DFT results

Compound; Space group; System; Functional; Remark; Magnetic moment [Bohr magnetons per atom]; observed
FeB; Pnma; -; GGA-PBEsol; -; 0.56; saturation moment per atom = 0.55 μB (beta-FeB type, 4 K, magnetometry)
FeRh2In; Fm-3m; (110) surface, 4.4 Å film; vdW-DF-cx; -; 1.05; -
Cs2RhF4Cl2; I4/mmm, no. 139; (100)-oriented surface, 6.9 Å film; HSE06; -; 0.11; -
Co5Pt4; -; film with its surfaces parallel to the (110) planes, about 11 Å thick ({100} on the underlying cubic axes), with Fe for the outermost Co; HSE06; -; 1.50; -
Co5CuGa4; P4/mmm, no. 123; (110)-oriented surface, 6.0 Å film; HSE12s; -; 0.92; -
FeIr2Pt; -; film with its surfaces parallel to the (100) planes, about 8 Å thick, with Ru for the outermost Fe; MS-B86bl; doubtful; 0.30; -
SrFeRhAs2; I-4m2, no. 119; (100)-oriented surface, 6.0 Å film; GGA-PBEsol; -; 0.37; -
Eu2O2S; P-3m1, no. 164; (11-20)-oriented surface, 3.8 Å film; PBEsol+SOC; -; 2.38; -
PdNi; -; (11-20) film, about 8 Å thick; GGA-PBEsol; -; 0.53; -
Fe2IrAl3; P4/mmm, no. 123; (110)-oriented surface, 8.2 Å film; r²SCAN; -; 0.71; -
Pb2RuBiO6; P21/c, no. 14; (001)-oriented surface, 8.3 Å film; r²SCAN; not the ground state; 0.30; -
Fe2Co; P-6m2; (11-20) surface, 7.3 Å film; GGA-PBEsol; doubtful: the cells may differ in a second way, such as a distortion that only some of them made, so their differences needn't come from the stated change; 1.40; -